formula  symmetry  system  functional  result  measured
orthorhombic NaO (sodium peroxide)  No. 64  (110) surface plane, 10.7 Å thin film  r2SCAN+D3(BJ)-ATM  VBM depth below vacuum 3.47 eV  -
cubic NpAl$_{2}$  No. 227  -  LDA  density of states within about 0.4 eV of the Fermi energy 1.996 states/eV per atom; spin polarisation in the vicinity of the Fermi level 62.41 %; max. atomic spin moment m$_{s}$ 3.669 μ_B  ordered moment = 1.51 μB (polycrystal, for Np, Mössbauer hyperfine field)